First-principles data

According to r2SCAN+rVV10, Suzuki-phase Na6MgBr8 has a band-gap shift per unit pressure of 120 meV/GPa, a computed change in band gap per unit volumetric strain of -2.53 eV, a computed dE_g^dir/d ln V of -2.53 eV and a B of 21.2 GPa.
According to r2SCAN+U, Ba2NiTeO6 (Fm-3m, #225) has a band-gap shift per unit pressure of 59.4 meV/GPa, a computed change in band gap per unit volumetric strain of -7.98 eV, a computed dE_g^dir/d ln V of -7.98 eV, a logarithmic derivative of the magnetic moment with respect to volume of 0.01 and a B of 134 GPa. In the lab, Ba2NiTeO6 (12-layer polytype, R-3m) shows a bulk modulus of 102 GPa (powder, synchrotron XRD in diamond anvil cell).
According to r2SCAN+U, BaSrCrO4 (P21/m, #11) has a band-gap shift per unit pressure of -10.2 meV/GPa, a computed change in band gap per unit volumetric strain of 0.56 eV, a computed dE_g^dir/d ln V of 0.56 eV, a logarithmic derivative of the magnetic moment with respect to volume of 0.06 and a B of 54.9 GPa.
At the r2SCAN+U level, graftonite-type Mn3(PO4)2 (P21/c) shows a band-gap shift per unit pressure of -31.6 meV/GPa, a computed change in band gap per unit volumetric strain of 2.61 eV, a computed dE_g^dir/d ln V of -1.44 eV, a logarithmic derivative of the magnetic moment with respect to volume of 0.05 and a B of 82.6 GPa.
According to r2SCAN+rVV10, Rb2PtI6 (Fm-3m) has a band-gap shift per unit pressure of -170 meV/GPa, a computed change in band gap per unit volumetric strain of 2.75 eV, a computed dE_g^dir/d ln V of 2.64 eV and a B of 16.2 GPa.
According to r2SCAN+U, Pb2MnTeO6 (Fm-3m, #225) has a band-gap shift per unit pressure of -14.9 meV/GPa, a computed change in band gap per unit volumetric strain of 2.08 eV, a computed dE_g^dir/d ln V of 2.08 eV, a logarithmic derivative of the magnetic moment with respect to volume of 0.09 and a B of 140 GPa.
According to r2SCAN+rVV10, Ba2SrSb2 (P21/c, #14) has a band-gap shift per unit pressure of -81.6 meV/GPa, a computed change in band gap per unit volumetric strain of 2.12 eV, a computed dE_g^dir/d ln V of 1.17 eV and a B of 26.0 GPa.
At the r2SCAN+U level, La2NiCoO6 (R-3, #148) shows a band-gap shift per unit pressure of 2.8 meV/GPa, a computed change in band gap per unit volumetric strain of -0.49 eV, a computed dE_g^dir/d ln V of -1.36 eV, a logarithmic derivative of the magnetic moment with respect to volume of 0.76 and a B of 177 GPa.
At the DFT (r2SCAN) level, Na3In(PO4)2 (C2/m, #12) shows a band-gap shift per unit pressure of 57.4 meV/GPa, a computed change in band gap per unit volumetric strain of -4.61 eV, a computed dE_g^dir/d ln V of -4.61 eV and a B of 80.3 GPa.
According to DFT (r2SCAN), α-FeP4 (P21/c) has a band-gap shift per unit pressure of 9.2 meV/GPa, a computed change in band gap per unit volumetric strain of -1.32 eV, a computed dE_g^dir/d ln V of -1.34 eV and a B of 143 GPa.
At the r2SCAN+rVV10 level, Sc7CBr12 (R3, #146) shows a band-gap shift per unit pressure of -27.2 meV/GPa, a computed change in band gap per unit volumetric strain of 0.88 eV, a computed dE_g^dir/d ln V of 0.49 eV, a logarithmic derivative of the magnetic moment with respect to volume of 2.53 and a B of 32.5 GPa.
At the r2SCAN+U level, GeWF6 (R-3, #148) shows a band-gap shift per unit pressure of -51.7 meV/GPa, a computed change in band gap per unit volumetric strain of 0.86 eV, a computed dE_g^dir/d ln V of 0.81 eV, a logarithmic derivative of the magnetic moment with respect to volume of 0.01 and a B of 16.6 GPa.
According to DFT (r2SCAN), α-Cu(IO3)2 has a band-gap shift per unit pressure of -49.0 meV/GPa, a computed change in band gap per unit volumetric strain of 1.45 eV, a computed dE_g^dir/d ln V of 1.37 eV, a logarithmic derivative of the magnetic moment with respect to volume of 0.04 and a B of 29.6 GPa.
At the r2SCAN+U level, Mg2VWO6 (P1, #1) shows a band-gap shift per unit pressure of -7.2 meV/GPa, a computed change in band gap per unit volumetric strain of 1.37 eV, a computed dE_g^dir/d ln V of 0.56 eV, a logarithmic derivative of the magnetic moment with respect to volume of 0.12 and a B of 189 GPa.
According to r2SCAN+rVV10, CaAl2Se4 (Cccm, #66) has a band-gap shift per unit pressure of -35.7 meV/GPa, a computed change in band gap per unit volumetric strain of 1.39 eV, a computed dE_g^dir/d ln V of 1.34 eV and a B of 38.8 GPa.
According to r2SCAN+rVV10, C10H14N8NiO2 (C2/m, #12) has a band-gap shift per unit pressure of -141 meV/GPa, a computed change in band gap per unit volumetric strain of 2.63 eV, a computed dE_g^dir/d ln V of 0.60 eV, a logarithmic derivative of the magnetic moment with respect to volume of 0.00 and a B of 18.6 GPa.
At the r2SCAN+rVV10 level, CsScSnCl6 (P312, #149) shows a band-gap shift per unit pressure of -120 meV/GPa, a computed change in band gap per unit volumetric strain of 1.52 eV and a B of 12.7 GPa.
At the DFT (r2SCAN) level, Ca2SiF8 (C2/m) shows a band-gap shift per unit pressure of 72.4 meV/GPa, a computed change in band gap per unit volumetric strain of -5.54 eV, a computed dE_g^dir/d ln V of -5.54 eV and a B of 76.5 GPa.
According to r2SCAN+rVV10, Mn2TeS6 (C2/m, #12) has a band-gap shift per unit pressure of -65.6 meV/GPa, a computed change in band gap per unit volumetric strain of 1.81 eV, a computed dE_g^dir/d ln V of 2.42 eV, a logarithmic derivative of the magnetic moment with respect to volume of 0.31 and a B of 27.6 GPa.
According to DFT (r2SCAN), Zn3InGaO6 (Cm) has a band-gap shift per unit pressure of 16.7 meV/GPa, a computed change in band gap per unit volumetric strain of -2.72 eV, a computed dE_g^dir/d ln V of -2.92 eV and a B of 162 GPa.
According to r2SCAN+rVV10, C10H8Cl2N2S2Sn (C2/c, #15) has a band-gap shift per unit pressure of -86.6 meV/GPa, a computed change in band gap per unit volumetric strain of 0.91 eV, a computed dE_g^dir/d ln V of 0.51 eV and a B of 10.5 GPa.
According to r2SCAN+rVV10, BaCu2SnSeS3 (P1, #1) has a band-gap shift per unit pressure of 50.6 meV/GPa, a computed change in band gap per unit volumetric strain of -1.94 eV, a computed dE_g^dir/d ln V of -1.94 eV and a B of 38.5 GPa.
According to DFT (r2SCAN), Ca2HgO2Br2 (C2/m) has a band-gap shift per unit pressure of 77.0 meV/GPa, a computed change in band gap per unit volumetric strain of -3.47 eV and a B of 45.1 GPa.
At the r2SCAN+U level, MnP4O12 (P21, #4) shows a band-gap shift per unit pressure of 97.0 meV/GPa, a computed change in band gap per unit volumetric strain of -2.56 eV, a logarithmic derivative of the magnetic moment with respect to volume of 0.09 and a B of 26.4 GPa.
At the r2SCAN+rVV10 level, Sr2P3 (P21/c) shows a band-gap shift per unit pressure of 2.9 meV/GPa, a computed change in band gap per unit volumetric strain of -0.14 eV, a computed dE_g^dir/d ln V of -0.06 eV and a B of 46.8 GPa.
According to DFT (r2SCAN), YCuHfS4 (Imma, #74) has a band-gap shift per unit pressure of -37.9 meV/GPa, a computed change in band gap per unit volumetric strain of 2.82 eV, a computed dE_g^dir/d ln V of 2.82 eV and a B of 74.3 GPa.
According to r2SCAN+U, Sr3NiIrO6 (R-3c, #167) has a band-gap shift per unit pressure of -9.2 meV/GPa, a computed change in band gap per unit volumetric strain of 1.11 eV, a computed dE_g^dir/d ln V of 0.93 eV, a logarithmic derivative of the magnetic moment with respect to volume of 0.21 and a B of 120 GPa.
According to DFT (r2SCAN), BaSF (C2/m, #12) has a band-gap shift per unit pressure of -2.7 meV/GPa, a computed change in band gap per unit volumetric strain of 0.13 eV, a computed dE_g^dir/d ln V of -0.31 eV and a B of 47.1 GPa.
According to r2SCAN+rVV10, AlTe (R-3m) has a band-gap shift per unit pressure of -231 meV/GPa, a computed change in band gap per unit volumetric strain of 5.17 eV, a computed dE_g^dir/d ln V of -0.64 eV and a B of 22.4 GPa.
At the DFT (r2SCAN) level, ErBi2O4I (P4/mmm, #123) (remark: 4f levels left out) shows a band-gap shift per unit pressure of 106 meV/GPa, a computed change in band gap per unit volumetric strain of -7.20 eV, a computed dE_g^dir/d ln V of -7.99 eV and a B of 67.8 GPa.
According to DFT (r2SCAN), VO(AsO4) (Cc) has a band-gap shift per unit pressure of 1.4 meV/GPa, a computed change in band gap per unit volumetric strain of -0.06 eV, a computed dE_g^dir/d ln V of -1.07 eV and a B of 40.9 GPa.
At the DFT (r2SCAN) level, Ba3TiO5 (I4/mcm) shows a band-gap shift per unit pressure of -23.6 meV/GPa, a computed change in band gap per unit volumetric strain of 1.76 eV, a computed dE_g^dir/d ln V of 1.69 eV and a B of 74.7 GPa.